{"formula": "Ru8Si9Ge3", "sg": "C2, #5", "xc": "hybrid DFT (HSE06)", "remark": "doubtful: the cells may differ in a second way, such as a distortion that only some of them made, so their differences needn't come from the stated change", "computed VBM–CBM gap [eV]": 0.99}
{"formula": "strontium zinc arsenide (SrZn2As2)", "sg": "I4/mmm, #139", "case": "(100) slab, film 8.0 angstroms in thickness", "xc": "DFT (r2SCAN)", "computed VBM–CBM gap [eV]": 0.50}
{"formula": "SnSSe", "sg": "P2/m, #10", "case": "isolated sheet, number of layers: 2", "observed": "SnSSe (alloy, P-3m1): band gap 1.59 eV (nanostructure, diffuse reflectance)", "xc": "HSEsol", "computed VBM–CBM gap [eV]": 1.64}
{"formula": "NaIn2I3", "sg": "Immm", "case": "(001) surface, 7.2 Å film", "xc": "hybrid DFT (HSE06)", "computed VBM–CBM gap [eV]": 2.23}
{"formula": "ZnCu2GeS2Se2", "sg": "Pmn21, #31", "observed": "ZnCu2GeS2Se2 (alloy, I-4): band gap 1.69 eV (film, external quantum efficiency edge)", "xc": "hybrid DFT (HSE06)", "computed VBM–CBM gap [eV]": 1.50}
{"formula": "Ti2FeIr2PdZnGa", "sg": "I212121", "xc": "hybrid DFT (HSE06)", "computed VBM–CBM gap [eV]": 0.00}
{"formula": "Al2In2BAs2P3", "sg": "Cm, #8", "xc": "DFT (r2SCAN)", "computed VBM–CBM gap [eV]": 0.89}
{"formula": "scandium tantalum sulfide (ScTaS4)", "sg": "P2/m, #10", "xc": "rev-vdW-DF2", "computed VBM–CBM gap [eV]": 0.00}
{"formula": "intermetallic TaCu2Zn3", "sg": "P4/mmm, #123", "xc": "r2SCAN+SOC", "computed VBM–CBM gap [eV]": 0.00}
{"formula": "calcium magnesium cobalt oxide (CaMgCo3O8)", "sg": "Cm, #8", "xc": "hybrid DFT (HSE06)", "computed VBM–CBM gap [eV]": 1.14}
{"formula": "barium nickel zinc arsenide (BaNiZnAs2)", "sg": "I-4m2, #119", "case": "(100) slab, film 6.1 angstroms in thickness", "xc": "vdW-DF3-opt1", "computed VBM–CBM gap [eV]": 0.00}
{"formula": "strontium calcium palladium phosphide (Sr3CaPd4P4)", "sg": "Pmm2, #25", "xc": "DFT (PBEsol)", "computed VBM–CBM gap [eV]": 0.00}
{"formula": "Ga2In2BAs5(010) surface", "sg": "Cm, #8", "case": "film 5.9 angstroms in thickness", "xc": "DFT (PBEsol)", "remark": "doubtful: the gap is so narrow that the bands may be crossed or inverted", "computed VBM–CBM gap [eV]": 0.10}
{"formula": "lanthanum manganese germanide (LaMn3Ge2)", "sg": "P63/mmc, #194", "xc": "hybrid DFT (HSE06)", "computed VBM–CBM gap [eV]": 0.00}
{"formula": "RuPbTeO6", "sg": "P312, #149", "xc": "PBEsol+DMFT", "computed VBM–CBM gap [eV]": 0.00}
{"formula": "scandium manganese arsenide (Sc6MnAs2)", "case": "slab model of the (10-10) surface, approximately 12 Å thick, indexed in the ordered unit cell, with La on the outermost Sc sites", "xc": "HSE03", "computed VBM–CBM gap [eV]": 0.00}
{"formula": "HfAuAg", "sg": "P4/nmm", "case": "(100) surface, 8.6 Å film", "xc": "DFT (PBEsol)", "computed VBM–CBM gap [eV]": 0.00}
{"formula": "intermetallic ZrPdIn2(010) surface", "sg": "Cmcm, #63", "case": "film 10.4 angstroms in thickness", "xc": "MS1", "computed VBM–CBM gap [eV]": 0.00}
{"formula": "LaPtAuSi2", "case": "(100) film, about 11 Å thick (on the ordered crystal's own axes)", "xc": "DFT (r2SCAN)", "computed VBM–CBM gap [eV]": 0.00}
{"formula": "intermetallic TiFe2Al5(100) surface", "sg": "I4/mmm, #139", "case": "film 7.8 angstroms in thickness", "xc": "hybrid DFT (HSE06)", "computed VBM–CBM gap [eV]": 0.00}
{"formula": "CrSCl", "sg": "P3m1", "xc": "evGW0@r2SCAN", "computed VBM–CBM gap [eV]": 3.21}
{"formula": "RuAgO4", "sg": "P-1", "case": "(010) surface, 4.8 Å film", "xc": "PBEsol+DMFT", "computed VBM–CBM gap [eV]": 0.00}
{"formula": "Ag2PbBr4", "sg": "C2/m", "case": "(110) surface, 12.7 Å film", "xc": "HSE03", "computed VBM–CBM gap [eV]": 3.40}
{"formula": "IrPtGeSi3", "sg": "Cm, #8", "xc": "hybrid DFT (HSE06)", "computed VBM–CBM gap [eV]": 0.00}